At the DD-RSH-CAM level, YInO3 in P63cm shows a calculated widest gap near the Fermi level of 4.553 eV and a calculated gap between filled and empty levels of 4.553 eV. Measurements on it find a band gap of 3.8 eV (powder, diffuse reflectance edge).
According to AM05, Ti2Sr3O6(101) surface in I4/mmm, tetragonal (11.5 Å film) (remark: doubtful: it includes the strain energy of another functional's geometry) has a surface energy of 1.0 J/m².